DFT results

| crystal | space group | system | theory | result | experiment |
|---|---|---|---|---|---|
| Zr2Ru12Si7 | P-6 | Hf substituting for Zr (18-fold site), 1 in 4 | r2SCAN meta-GGA | a-axis length 9.440 Å; c lattice constant 3.887 Å; average distance from the dopant site to its 18 nearest neighbors 3.136 Å; relative change in volume per atom -0.124 % | - |
| tetragonal Cu3AsSe4 | I-42m, no. 121 | Ni substitutional on Cu (site 2 of 2), 1 out of 12 | r2SCAN meta-GGA | a-axis length 5.543 Å; c lattice constant 11.10 Å; average distance from the dopant site to its 4 nearest neighbors 2.291 Å; relative change in volume per atom -0.414 % | - |
| tetragonal NaO | P42/mnm, no. 136 | - | HSE06 hybrid DFT | a-axis length 5.422 Å; c lattice constant 4.146 Å; density ρ 2.125 g/cm3; average nearest-neighbor distance ⟨d_NN⟩ 1.890 Å; average bond length from Na to its 4 closest atoms 2.276 Å | NaO (hexagonal, P-62m): density = 2.6 g/cm³ |
| triclinic SbI3Cl8 | P-1, no. 2 | - | r²SCAN+D3(BJ) | a-axis length 7.050 Å; cell parameter along the b axis 7.055 Å; c lattice constant 7.696 Å | a = 7.09 Å (single crystal, single-crystal X-ray diffraction, on the paper's own axes) |